CGe5PbSi4Sn (R3) by r²SCAN → density of states within about 0.4 eV of the Fermi level 0.148 states/eV per atom
Ge2MoNi3Si2 (Amm2) by rMS-RPBEl (remark: doubtful: it includes the strain energy of another functional's geometry) → energy of formation -0.20 eV/atom
ludlockite As10Fe4O22Pb, -1% biaxial strain in the (001) plane by r²SCAN (remark: not the ground state) → largest spin moment on one atom 4.083 μB
CoMo2Ru4W (C2/m) by OFR2 → density of states within about 0.2 eV of the Fermi level 0.877 states/eV per atom
As3GaIn7P5 (P3m1) by GGA-PBEsol → energy of formation -0.20 eV/atom
Hf2N2Se (Immm) by optB86b-vdW → volume 17.4 Å³/atom
ordered Si0.375Ge0.625 (R3m) by MACE-MPA-0 (machine-learned potential) → energy of formation 0.01 eV/atom
sulphur dioxide (SO2) (Aea2) by r2SCAN+rVV10 → volume 16.5 Å³/atom; vs measured: volume 18.45 Å³/atom (143 K, diffraction)
CuNbO3 (C2/m), +1% uniaxial strain along [001] by PET-MAD-S 1.6 (machine-learned potential) → energy relative to the unstrained cell 0.320 meV/atom, uniaxial stress, positive in tension 0.750 GPa
CdPbRb2Te4 (I-42m) by BEEF-vdW → volume 40.0 Å³/atom
Co7Nb2 (C2/m), +1.6% biaxial strain in the (100) plane by GGA-PBEsol → net moment 0.67 μB/atom
HfNb2O8Ti (P2/m) by DFT-LDA (remark: doubtful: it includes the strain energy of another functional's geometry) → energy of formation -3.30 eV/atom
Fe3Si (Fm-3m) by r²SCAN → volume 11.1 Å³/atom; vs measured: volume 11.34 Å³/atom (diffraction)
Fe5Ge (P-3m1) by DFT-LDA → density of states within about 0.2 eV of the Fermi level 0.915 states/eV per atom, spin polarisation near the Fermi level -18.90 %, largest spin moment on one atom 2.394 μB
Ti4Co2AgIn4 (P2/m) by GGA-PBEsol (remark: doubtful: the average over energy may be far from the value at the Fermi level itself, and can even change the other way) → density of states within about 0.4 eV of the Fermi level 0.724 states/eV per atom
Al2MoTi3 (Cmmm), +3% biaxial strain in the (100) plane by PET-MAD-S 1.6 (machine-learned potential) → volume 16.6 Å³/atom
Mg2Y2O5 (P63/mmc) by MACE-MPA-0 (machine-learned potential) → bulk modulus 117 GPa
C18H16S2 (P2_1/c), at 4.5 GPa by HSEsol (remark: doubtful) → hole mass (harmonic mean over directions) 2.350 m_e
CHo2N2O2 (P-3m1) by HSE (remark: doubtful: the cells may be in different spin or electronic states, so their differences needn't come from the stated change) → computed band gap 5.10 eV
Cs6OTe2 (P-3m1), at 0.5 GPa by GGA-PBEsol → median energy of the optical transitions 4.809 eV
Sc6SeTe8 (P3m1) by HSE → computed smallest direct gap 1.827 eV
CaN2Ti (Pmmn) by r²SCAN → shear modulus (Hill average) 59.15 GPa, Young's modulus (Hill average) 154.1 GPa, Poisson's ratio (Hill average) 0.303, longitudinal speed of sound in a polycrystal 7.632 km/s, transverse speed of sound in a polycrystal 4.060 km/s
OSc6 (P-31m), -1.2% biaxial strain in the (0001) plane by r2SCAN+rVV10 → density of states within about 0.2 eV of the Fermi level 1.433 states/eV per atom
β-tin monosulfide (Cmcm), +2% biaxial strain in the (010) plane by optB88-vdW → volume 26.5 Å³/atom; vs measured: unstrained SnS (Pnma): volume 24.31 Å³/atom (diffraction)
Cu2In2Se5Zn (Cm), on the lattice of Cu2CdIn2Se5 by GGA-PBEsol → shear modulus (Hill average) 23.82 GPa, Young's modulus (Hill average) 61.70 GPa, Poisson's ratio (Hill average) 0.295, longitudinal speed of sound in a polycrystal 3.875 km/s, transverse speed of sound in a polycrystal 2.089 km/s, elastic Debye temperature 237.9 K
corundum-type gallium(III) oxide, +4.5% shear strain between [11-20] and [1-100] by r²SCAN → mean distance to the nearest neighbour 1.918 Å, shortest distance from Ga to its first shell of neighbours 1.909 Å, longest distance from Ga to its first shell of neighbours 2.113 Å
Gd3OTi (P-4m2), on the lattice of Gd3ZrO by HSE (remark: doubtful) → computed band gap 0.00 eV
Na4NiO4 (C2/m) by PET-OMat-S (machine-learned potential) → bulk modulus 36 GPa
HgCd4SeTe4 (Cm), at 4.5 GPa by HSE → computed smallest direct gap 1.281 eV
K2PtC6N6 (P-31m) by evGW@r2SCAN → computed band gap 10.35 eV
Se2SnTe2Zr (P2/m) by DFT-LDA (remark: doubtful: it includes the strain energy of another functional's geometry) → energy of formation -0.61 eV/atom
CsCd4Bi3 (P4/mmm) by r²SCAN → density 7.320 g/cm³, mean distance to the nearest neighbour 3.121 Å, lattice constant a 4.853 Å, mean distance from the Cs site to its 20 nearest neighbours 4.438 Å